Calculated properties

With PBEsol, we obtain for BAl<sub>3</sub>P<sub>2</sub>As<sub>2</sub> (#156) a calculated min. direct gap of 0.584 eV.
Calculations on Mg<sub>2</sub>CdIn<sub>2</sub>SiO<sub>8</sub> (#8) (-0.8% biaxial strain in the (001) plane) with r2SCAN yield a calculated min. direct gap of 2.030 eV.
With LDA, we obtain for LaYN<sub>2</sub> (#123) a ΔH<sub>f</sub> of -1.76 eV/atom.
With PET-OMat-S+D3(BJ) (machine-learned potential), we obtain for Y2Mn2O7 (Fd-3m) (-1.5% uniaxial strain along [001]) an energy relative to the unstrained structure of 2.137 meV atom⁻¹ and a uniaxial stress (tension positive) of -4.033 GPa.
With PBE+D3(BJ), we obtain for ordered Sn<sub>0.5</sub>GeSi<sub>1.5</sub>N<sub>4</sub> (#6) (-2% uniaxial strain along [001]) an energy relative to the unstrained structure of 3.284 meV atom⁻¹ and a uniaxial stress (tension positive) of -4.287 GPa.
With r2SCAN, we obtain for Ti (Im-3m) a DOS near E<sub>F</sub> (about ±0.2 eV) of 2.224 states/eV per atom and a Fermi-surface average of v<sub>F</sub> of 3.008 10⁵ m/s.
With r2SCAN, we obtain for NiMn (R-3m) a DOS near E<sub>F</sub> (about ±0.2 eV) of 1.492 states/eV per atom and a Fermi-surface average of v<sub>F</sub> of 3.021 10⁵ m/s.
With r2SCAN+rVV10, we obtain for NbMoN<sub>2</sub> (#164) a DOS near E<sub>F</sub> (about ±0.2 eV) of 0.389 states/eV per atom and a Fermi-surface average of v<sub>F</sub> of 6.055 10⁵ m/s.
With HSE06, we obtain for PrBi2O4Br (P4/mmm) a calculated bandgap energy of 0.00 eV.
Calculations on Ti<sub>2</sub>Sn<sub>3</sub>O<sub>10</sub> (#136) with PBE yield a compression modulus of 186 GPa.
Calculations on ordered Cd<sub>0.5</sub>Zn<sub>0.5</sub>S (#160) (-0.8% uniaxial strain along [0001]) with PBE yield a reciprocal of the direction-averaged inverse hole effective mass of 0.350 mₑ.
Experiment gives PtTi (Pm-3m) a volume of 16.26 Å³/atom (diffraction). Calculations on β-PtTi with EAM (force field) yield an atomic volume of 16.7 Å3/atom.
With PBE+D3(BJ), we obtain for TiSn<sub>3</sub>S<sub>8</sub> (#164) a calculated min. direct gap of 0.594 eV.
With LDA, we obtain for ordered Mg<sub>0.75</sub>Cd<sub>0.125</sub>Zn<sub>0.125</sub>Se (#12) (remark: doubtful) a reciprocal of the direction-averaged inverse hole effective mass of 0.606 mₑ.
Calculations on Sr<sub>2</sub>HfSnSe<sub>6</sub> (#123) (at 2.5 GPa) with PET-MAD-S 1.6 (machine-learned potential) yield an atomic volume of 27.3 Å3/atom.
With CHGNet 0.3.0+D3(BJ) (machine-learned potential), we obtain for Sc<sub>2</sub>AlN<sub>3</sub> (#71) an atomic volume of 10.2 Å3/atom.
Calculations on ordered Hf<sub>0.25</sub>Ti<sub>0.75</sub>Si (#31) (Pmn21 order with 20% unlike pairs) with MACE-MPA-0 (machine-learned potential) yield an atomic volume of 15.3 Å3/atom.
Calculations on CoFeB (#46) (+0.8% biaxial strain in the (001) plane) with PBEsol yield a unit-cell parameter a of 4.180 angstrom, a b-axis length of 5.016 angstrom, a lattice parameter c of 4.936 angstrom, a density of 8.061 g/cc, a mean nearest-neighbor separation of 2.109 angstrom and a shortest B nearest-neighbour distance of 2.090 angstrom.
With HSE06, we obtain for Ge<sub>2</sub>SiC (#187) a calculated bandgap energy of 0.00 eV.
Calculations on Rb<sub>2</sub>NiTe<sub>2</sub> (#71) (+2% uniaxial strain along [010]) with PBE0 yield a calculated min. direct gap of 2.958 eV.
Calculations on In<sub>3</sub>V<sub>3</sub>N<sub>8</sub> (#174) (-0.8% biaxial strain in the (0001) plane) with PBE yield an atomic volume of 15.1 Å3/atom.
With optB88-vdW, we obtain for MgCrO<sub>4</sub> (#63) (-2% uniaxial strain along [001]) a calculated min. direct gap of 2.469 eV.
Calculations on ordered InTe<sub>0.125</sub>S<sub>0.125</sub>Se<sub>0.75</sub> (#160) with r2SCAN+D3(BJ) (remark: doubtful: it includes the strain energy of another functional's geometry) yield a ΔH<sub>f</sub> of -0.64 eV/atom.
Calculations on HfSnO<sub>4</sub> (#51) (-4.5% biaxial strain in the (100) plane) with PBEsol0 yield a calculated min. direct gap of 5.856 eV.